Calculated properties

Formula  Space group  Case  Theory  Result  expt.
CoPt3Cu  R3m  -  r2SCAN  bulk modulus 230 GPa  -
Sr8ON4  F-43m  (100) surface  r2SCAN+rVV10  surface energy 0.56 J/m2  -
Ni3Si  P63/mmc  -  r2SCAN  volume 10.4 Å³/atom  -
Mg8Hg3MoTe12  P1, no. 1  -  r2SCAN+rVV10  bulk modulus 39 GPa  -
GdIn3Ga8F36  P-3, no. 147  -  r2SCAN  shear modulus 33 GPa; Young's modulus 77 GPa  -
MnPd4  I4/m, no. 87  (1 2 1) slab  RPBE  adsorption energy of H by RPBE -0.38 eV  -
ordered Mg0.25Hg0.75Te  P-43m, no. 215  H_i  r2SCAN+rVV10, against HSE06's band edges  formation energy of interstitial H⁺ at the valence-band top 1.04 eV  -
HgCd3Zn2Te2Se4  P-4m2  -  r2SCAN+rVV10  bulk modulus 54 GPa  -
Ti2MoTe2S4  R-3m, no. 166  -  r2SCAN+rVV10  formation energy -1.11 eV/atom  -
titanium dioxide (TiO2)  C2/m, no. 12  -  r2SCAN  volume 12.9 Å³/atom  TiO2 (P42/mnm): volume 10.41 Å³/atom (diffraction)
W2B  I4/mcm  -  r2SCAN  bulk modulus 349 GPa  -
CsCe6O12  P-3m1  -  r2SCAN  formation energy -3.54 eV/atom  -